NbS6Ta (#6) was studied in rev-vdW-DF2, where its V/N equals 18.1 Å3/atom.
Within DFT (r2SCAN), O5Sr3 (#71) is found to have a V/N of 15.1 Å3/atom.
Bi2SnI2 (R-3m) was studied in r²SCAN with spin-orbit coupling, where its E_inv (r2SCAN, negative for inverted bands) equals -0.78 eV.
Within an independent-particle absorption spectrum (r²SCAN, shifted to HSE06's gap), Ca4CdO5 (#129) is found to have an independent-particle electronic dielectric constant of 3.66, a long-wavelength birefringence in the independent-particle approximation of 0.002, an index of refraction n(λ → ∞) at the independent-particle level of 1.91, an Abbe number Vd of 25.9, a difference in optical absorption threshold between polarizations of 0.16 eV and a calculated absorption onset offset E_onset − Eg of 0.56 eV.
NaCl-type ytterbium monoselenide was studied in r²SCAN+rVV10, where its net spin moment equals 0.00 Bohr magnetons per atom.
SbOF (P21/m) was studied in r²SCAN+D4, where its net spin moment equals 0.00 Bohr magnetons per atom.
LiMoO3 (Im-3) was studied in DFT (r2SCAN), where its V/N equals 10.3 Å3/atom.
Within a learned potential, on a structure that the potential relaxed and DFT didn't, K2Zr5S8 (P-3m1) is found to have an equilibrium volume V0 from ML force field relaxation only (no DFT relaxation) of 20.74 Å3/atom, a formation energy from a machine-learning potential on its own relaxed structure without DFT relaxation of -1.732 eV/atom and a ΔE_MLIP vs. competing phases (MLIP-relaxed, not DFT-relaxed) of 86 meV/atom.
Within hybrid DFT (HSE06), IInS4Sb2 (#12) is found to have a calculated min. direct gap of 2.15 eV.
Within DFT (r2SCAN), D022 Pd3Ta is found to have a net spin moment of 0.00 Bohr magnetons per atom.
barium orthotitanate (#42) was studied in r²SCAN, of the electrons alone, at long wavelengths, where its index of refraction (n) equals 2.152 and its birefringence δ equals 0.036. When Ba2TiO4 (P21/c) is measured, the refractive index is 1.954 (at 589 nm, greatest principal value).
AgTe2Y (#156) was studied in DFT (r2SCAN), where its minimum directional electron effective mass equals 0.58 m_e, its effective electron mass mn* in the direction of largest mass equals 1.44 m_e, its electron density-of-states effective mass equals 2.12 m_e, its splitting between the lowest and next conduction bands at the conduction band minimum equals 1.52 eV, its smallest vertical gap to the next band up among states near the conduction band edge equals 1.28 eV and its minimum eigenvalue of the hole effective-mass tensor equals 0.34 m_e.
PdS2Se2Zr (#164) (temperature: 300) was studied in Boltzmann equation in r²SCAN+rVV10, where its average lattice thermal conductivity at room temperature from the Boltzmann transport equation with r2SCAN equals 19.21 W/m·K.
KSnBiAs2 (R3m) was studied in hybrid DFT (HSE06), where its calculated bandgap equals 0.47 eV.
Within r²SCAN+rVV10, LaNbO4Sr (#107) is found to have a charge-current spin polarization Pj (majority spin positive) of 0.0 %, an RMS Fermi velocity vF,rms of 4.30 10⁵ m/s, a lowest plasma frequency ωp along any direction of 0.90 eV, an electron mean free path–resistivity product λρ_0 of 35.4 10⁻¹⁶ Ω m², a ρ0λ along the optimal transport axis of 25.0 10⁻¹⁶ Ω m² and a resistivity scaling figure of merit ρ0 × λ (worst axis) of 205.2 10⁻¹⁶ Ω m².
Within PBEsol, from the optical spectrum, Ag3PtY4 (#229) (wavelength: 633, thickness: 10) is found to have an intraband plasma frequency of 4.92 eV.
Within r²SCAN+D4, Cl3GeH3O (#146) is found to have a calculated bandgap of 3.66 eV.
Au3BiTl2 (#156) was studied in r²SCAN with spin-orbit coupling, where its average band spin splitting at the Fermi energy calculated with r2SCAN equals 164 meV.
Within an optimally tuned hybrid, F2KN3P2 (#30) is found to have a calculated bandgap of 7.93 eV.
SbTe3 (#164) was studied in optB86b-vdW, where its density equals 6.33 g/cm³.
NiZr3 (#63) was studied in DFT (r2SCAN), where its formation energy equals -0.22 eV/atom.
C2ScTi (#166) was studied in DFT (PBEsol), where its density equals 4.40 g/cm³ and its electronic DOS g(EF) equals 0.43 per eV per atom.
Within a learned potential, at 300 K with vibrations, on a structure that the potential relaxed and DFT didn't, filled skutterudite CaOs4Sb12 (Im-3) is found to have a MLIP atomic volume at room temperature with phonon contributions of 23.93 Å3/atom.
Within the Bethe-Salpeter equation (on r²SCAN's bands), lithium dichromate (#12) is found to have a lowest singlet exciton binding energy from the Bethe–Salpeter equation of 2.389 eV, an energy separation from S1 to the first bright excitonic state of 630 meV and an exciton singlet–triplet splitting of 311.6 meV.
GePd2Te6 (#164) was studied in DFT (r2SCAN), where its V/N equals 25.9 Å3/atom.
ClLaO2Pb (#11) was studied in DFT (r2SCAN), where its formation energy equals -2.58 eV/atom.
Au2CaGe2 (#139) was studied in DFT (r2SCAN), where its V/N equals 20.4 Å3/atom. Measurements on it find a volume of 20.08 Å³/atom (diffraction).
Hf6SbTe (#5) was studied in DFT (r2SCAN), where its net spin moment equals 0.00 Bohr magnetons per atom.
CeCoSi2 (#63) was studied in DFT (PBE), where its net spin moment equals 0.00 Bohr magnetons per atom.
Within DFT (r2SCAN), BRh3Th (#194) is found to have a calculated bandgap of 0.00 eV.
KOTl (#12) was studied in HSE06 with spin-orbit coupling, where its calculated bandgap equals 1.85 eV.
rhombohedral Ba2BiO6Sb was studied in hybrid DFT (HSE06), where its V/N equals 15.6 Å3/atom. Measurements on it find a volume of 15.66 Å³/atom (diffraction).